Simulation summary

Crystal, Space group, Theory, Eem(Mn²⁺) [eV]
Zn₂PN₃, Cmc2₁, "a hybrid's calculation of manganese's light (HSE06 ΔSCF on r2SCAN+U's structure, scaled to measurement)", 1.874
CdZrTeO₆, P312, "a hybrid's calculation of manganese's light (HSE06 ΔSCF on r2SCAN+U's structure, scaled to measurement)", 2.373